DFT results

Tl2PtS2 (Pbam); r2SCANh; theoretical least direct gap: 1.36 eV; density: 9.12 g/cm³
RbNa3SiO4 (C2/c); r²SCAN; theoretical least direct gap: 4.24 eV
triclinic N$_{2}$S$_{3}$Cl (P-1); HSE; theoretical least direct gap: 1.77 eV
monoclinic aluminium niobate; HSE; theoretical least direct gap: 5.47 eV; density: 4.36 g/cm³; energy above competing phases: -32 meV/atom
tetragonal MnO (manganese monoxide) (I-4m2); HSE; theoretical least direct gap: 1.93 eV; density: 4.50 g/cm³; vs measured: MnO (Fm-3m): density 5.37 g/cm³ (296 K)
orthorhombic PdRb$_{2}$O$_{2}$ (Immm); GGA-PBE; theoretical least direct gap: 1.32 eV
Mg2Mn3Si5P10 (P1); r²SCAN; theoretical least direct gap: 1.09 eV
orthorhombic Hg$_{3}$S$_{2}$I$_{2}$ (Imma); HSEsol; theoretical least direct gap: 2.43 eV; density: 6.92 g/cm³; energy above competing phases: -10 meV/atom; vs measured: density 7.045 g/cm³ (orthorhombic, X-ray density)
monoclinic BiTl$_{3}$Te$_{3}$ (Cc); HSE; theoretical least direct gap: 0.92 eV
Ag2Pd3O4 (P6/mmm); HSE; theoretical least direct gap: 2.17 eV; density: 5.47 g/cm³; energy above competing phases: 129 meV/atom
cubic AgLi$_{2}$Sb (F-43m); HSE; theoretical least direct gap: 0.90 eV
trigonal SrLi$_{2}$Te$_{2}$ (P-3m1); GGA-PBE; theoretical least direct gap: 2.92 eV
orthorhombic AgF$_{2}$ (silver difluoride) (Cmce); r²SCAN; theoretical least direct gap: 0.97 eV; vs measured: AgF2 (alpha-AgF2, Pbca): band gap 2.2 eV (ceramic, spectroscopic ellipsometry)
trigonal Ne$_{2}$MoS$_{2}$ (P3m1); HSE; theoretical least direct gap: 2.18 eV
monoclinic wolframite-type CuWO4 (P2/c); r²SCAN; theoretical least direct gap: 1.01 eV
K2NiF5 (Pbam); r2SCAN+U; theoretical least direct gap: 1.49 eV